PBEsol+DMFT predicts that Cr4ZrSe8 [P-3m1] has a maximum long-time d-shell magnetic moment in the paramagnetic phase of 3.037 Bohr magnetons and a maximum equal-time d-shell moment of 3.304 Bohr magnetons.
HSE06 predicts that La3Zn4Si2 [P-62m] has a density of electronic states g(E) within roughly 0.2 eV on either side of the Fermi level of 0.446 states/eV per atom, a shear modulus (VRH average) of 27.92 GPa, a Young's modulus (Voigt–Reuss–Hill average) of 73.43 GPa, an elastic stiffness constant C11 of 78.20 GPa, an elastic stiffness constant C12 of 55.62 GPa and an elastic stiffness constant C13 of 53.04 GPa.
MACE-MPA-0 (machine-learned potential) predicts that Hf5ZrSe3 [R3] (on the lattice of Hf5ZrS3) has a shear modulus (VRH average) of 76.09 GPa, a Young's modulus (Voigt–Reuss–Hill average) of 205.2 GPa, an elastic stiffness constant C11 of 341.7 GPa, an elastic stiffness constant C12 of 176.5 GPa, an elastic stiffness constant C13 of 174.1 GPa and an elastic stiffness constant C33 of 303.6 GPa.
MACE-MPA-0 (machine-learned potential) predicts that FeCo2Sn [P4/mmm] (-1.6% biaxial strain parallel to (001)) has a volume per atom of 13 Å³ per atom.
r²SCAN gives Na3TaSe4 [I-42m] a computed direct gap Eg,dir of 2.869 eV.
MACE-MPA-0 (machine-learned potential) predicts that IrCoZn6 [Pmm2] has a shear modulus (VRH average) of 37.61 GPa, a Young's modulus (Voigt–Reuss–Hill average) of 102.2 GPa, a VRH Poisson's ratio of 0.359, a polycrystalline longitudinal elastic wave velocity vl of 4.168 km/s, an isotropic aggregate VS of 1.954 km/s and a Debye temperature (elastic) of 274.6 K.
r2SCAN-L predicts that TiCu2Pt [P4/mmm] (remark: doubtful: it includes the strain energy of another functional's geometry) has an enthalpy of formation of -0.3 eV atom⁻¹.
LDA gives Sc2TiCu [P4/mmm] (-1.5% strain along [001], no Poisson relaxation) a density of electronic states g(E) within roughly 0.2 eV on either side of the Fermi level of 1.164 states/eV per atom and an average electron speed at the Fermi level of 2.427 10⁵ m/s.
LDA predicts that Rh2Cu4Al9 [P-3m1] has a density of electronic states g(E) within roughly 0.4 eV on either side of the Fermi level of 0.211 states/eV per atom.
PBEsol predicts that SnCu2Zn3O6 [P31m] has a volume per atom of 12 Å³ per atom.
PBEsol predicts that Cs4PtO4 [C2/m] (-1.5% biaxial strain parallel to (001)) has a density of electronic states g(E) within roughly 0.2 eV on either side of the Fermi level of 1.188 states/eV per atom, an energy relative to the unstrained structure of 2.414 meV per atom and a mean in-plane normal stress in the tension-positive convention of -1.101 GPa.
PET-OMat-S (machine-learned potential) gives CoAgBi6 [R-3] a lowest ω_opt(Γ) (< 0 if imaginary) of 27.27 cm-1.
PBEsol predicts that monoclinic CaGe2O5 (P = 16 GPa) has an optical absorption threshold at 10 per micron of 5.000 eV, a reflectivity at 589 nm of 11.50 %, a 589 nm refractive index of 2.026, an extinction coefficient κ (λ = 589 nm) of 0.000, a 193 nm refractive index of 2.374 and an extinction coefficient κ (λ = 193 nm) of 0.475.
LDA gives MoS2 [P6_3mc] a volume per atom of 16 Å³ per atom. When MoS2 (R3m) is measured, the volume is 17.73 Å³/atom (diffraction).
HSE06+D3 predicts that C7H7BrN2S [P-1] (P = 2 GPa) has a computed VBM–CBM gap of 4.3 eV.
r2SCAN+rVV10 predicts that BaIn2SnO6 [R-3] (remark: doubtful) has a directionally averaged hole effective mass (harmonic mean) of 2.544 mₑ.